## CoPtNi₂ (P4/mmm, No. 123)
rSCAN results
energy of formation: -0.1 eV per atom

## SrAg₂SnS₃Se (P1, No. 1)
optPBE-vdW results
energy of formation: -0.8 eV per atom

## AgBr₄ (C2/m, No. 12)
SCAN+rVV10 results
remark: doubtful: it includes the strain energy of another functional's geometry
energy of formation: -0.3 eV per atom

## Y₅Ge₃ (P6₃/mcm, No. 193)
DFT-PBEsol results
energy of formation: -0.9 eV per atom
lab value: formation enthalpy -719 kJ/mol (give or take 0.052, at 298 K)